Simulation summary

Crystal & Symmetry & Functional & Volume per atom [Å³ per atom] & observed \\
\hline
tetragonal yttrium orthovanadate (YVO4) & I4_1/amd, #141 & LDA+U & 12.9 & volume 13.28 Å³/atom (diffraction) \\